Calculated properties

When a (11-20)-oriented In2NP surface (space group P3m1) (7.8 Å thick) is calculated with PBE, the ionisation energy is 5.25 eV.
We ran PBE+D3(BJ) on a Cl substitutional on Se (site 1 of 3) in nevskite (BiSe) (1-in-18 replacement) and found that its unit cell dimension a is 4.239 angstrom, its c is 22.52 angstrom, its average distance from the dopant site to its 3 nearest neighbors is 2.959 angstrom and its ΔV_atom/V_atom is 0.607 %.
We ran r2SCAN on the (10-10) surface of Ti2Ga (space group P63/mmc) (15.5 Å film) and found that its electron work function is 3.94 eV.
When a neutral Ge-on-Si antisite (site 6 of 6) in Ge4Si3 (space group Cm) (42 atoms per supercell) is calculated with HSE06@PBE, the calculated largest spacing between adjacent energy levels near the Fermi level is 1.063 eV and the calculated occupied-unoccupied gap is 1.063 eV.
When the neutral Al vacancy (6-fold site) in Al3S4 (space group Fd-3m) (supercell of 56 atoms, under aluminum-rich conditions) is calculated with r2SCAN (remark: doubtful: it includes the strain energy of another functional's geometry), the defect formation enthalpy ΔHf is -2.35 eV.
When Cu substituting for Al (6-fold site) in Co2GaAl2 (space group P3m1) (1 in 12) is calculated with LDA, the DOS near EF (about ±0.4 eV) is 0.750 states/eV per atom.
When a sheet of TaMoS4 is calculated with PBEsol, the electron work function is 5.94 eV.
When NaLiSeS (space group P3m1) is calculated with PBE, the crystal density is 2.740 g cm⁻³, the average nearest-neighbour interatomic distance is 2.568 angstrom, the unit cell dimension a is 4.372 angstrom, the c is 10.32 angstrom, the mean S NN distance is 2.328 angstrom and the mean Se NN distance is 2.328 angstrom.
We ran rev-vdW-DF2 on a P substitutional on S in orthorhombic GeS (space group Pnma) (1-in-16 replacement) and found that its unit cell dimension a is 10.54 angstrom, its unit cell dimension b is 3.650 angstrom, its c is 4.309 angstrom, its average distance from the dopant site to its 3 nearest neighbors is 2.441 angstrom and its ΔV_atom/V_atom is -1.132 %.
We ran PBEsol on a (11-20)-oriented FeCo5 surface (space group P-6m2) (7.4 Å thick) and found that its surface energy γ is 2.84 J/m².
We ran PBE on a (010)-oriented Hf2TiCN2 surface (space group Imm2) (6.8 Å thick) and found that its DOS near EF (about ±0.2 eV) is 0.304 states/eV per atom.
We ran PBE on La3YAl4O12 (space group Im-3m) (remark: doubtful) and found that its harmonic average of the effective mass of holes over crystal directions is 0.861 mₑ.
We ran vdW-DF2 on Ni2B (space group I4/mcm) (remark: doubtful: it includes the strain energy of another functional's geometry) and found that its ΔHf is -0.09 eV per atom. When it is measured, the formation enthalpy is -63.8 kJ/mol, or -0.22 eV/atom (tetragonal, 298 K).
We ran PBE+rVV10L on the (11-20) surface of HfTi2 (space group P-6m2) (11.6 Å film) and found that its electron work function is 4.45 eV.
We ran PBE+D3(BJ) on a Se substitutional on Cl in RbCl (space group R-3m) (biaxial ε∥ = +1% on (111), doping level 1/16) (remark: doubtful: it includes the strain energy of another functional's geometry) and found that its ΔE_sub is 3.60 eV.
We ran MACE-MPA-0 (machine-learned potential) on Hf3Co3Ge2Si (space group P-6) and found that its ΔHf is -0.70 eV per atom.
When CuSnO2 (space group P4mm) is calculated with PBE+D3(BJ), the mean atomic volume is 15.3 Å³/atom.
When stannite Cu2MnSnS4 is calculated with HSE06, the maximum atom-resolved spin moment is 4.253 μB. When it is measured, the ordered moment is 4.28 μB (single crystal, for Mn, 2 K, single-crystal neutron diffraction).
We ran PBE on a (100)-oriented CoCrSi2 surface (space group P2_1) (4.6 Å thick) and found that its DOS near EF (about ±0.2 eV) is 0.915 states/eV per atom, its spin polarization P close to the Fermi level is -13.16 % and its maximum atom-resolved spin moment is 1.916 μB.
When a (010)-oriented Fe3CoPdNi surface (space group Amm2) (5.6 Å thick) is calculated with r²SCAN+rVV10, the DOS near EF (about ±0.2 eV) is 0.818 states/eV per atom, the spin polarization P close to the Fermi level is -64.03 % and the maximum atom-resolved spin moment is 3.288 μB.
We ran PBE on a (100)-oriented PdNiGe2 surface (space group Pmn2_1) (7.0 Å thick) and found that its electron work function is 4.51 eV.
We ran PBE on the neutral C vacancy in Si3CGe2 (space group P3m1) (24 atoms per supercell) and found that its DOS near EF (about ±0.4 eV) is 0.194 states/eV per atom.
When a (110)-oriented ZnTe surface (space group F-43m) (13.0 Å thick) is calculated with PBE0@PBE, the ionisation energy is 6.03 eV. Measurements on it find an ionisation energy of 5.76 eV ((110) face).
When a (110)-oriented Ni5Li4Ga surface (space group P4/m) (4.4 Å thick) is calculated with PBE, the surface energy γ is 1.15 J/m².
We ran PBEsol on HfZrO4 (space group Cmmm) and found that its mean atomic volume is 12.6 Å³/atom.
When a neutral Al-on-Ga antisite in AlGaF6 (space group P4/mmm) (32-atom cell, from the pure elements) is calculated with PBEsol, the defect formation enthalpy ΔHf is -3.74 eV.
We ran PW91 on a (001) surface slab of TiAl2 (approx. thickness 12 Å, Ga instead of the outermost Al) and found that its electron work function is 4.19 eV.
When MgZn3O4 (space group Amm2) is calculated with MACE-MPA-0 (machine-learned potential), the mean atomic volume is 12.9 Å³/atom.
We ran PBEsol on In2Al3PAs4 (space group Imm2) and found that its calculated energy band gap is 0.98 eV.
When Co4SiGe3 (space group R3) is calculated with SevenNet-l3i5+D3(BJ) (machine-learned potential), the ΔHf is -0.43 eV per atom.
We ran LDA on a two-dimensional crystal of BiSb3S3Te3 (space group Cm) (1L nanosheet) and found that its cleavage energy Ecl is 0.35 J/m².
When a (0001)-oriented corundum-type In2O3 surface (space group R-3c) (7.4 Å thick) is calculated with PBE0@PBE, the calculated min. direct gap is 3.599 eV. In experiments on bulk In2O3 (Ia-3), the optical gap is 3.7 eV (roughly, the onset of strong absorption, above a weak onset, at an unstated temperature).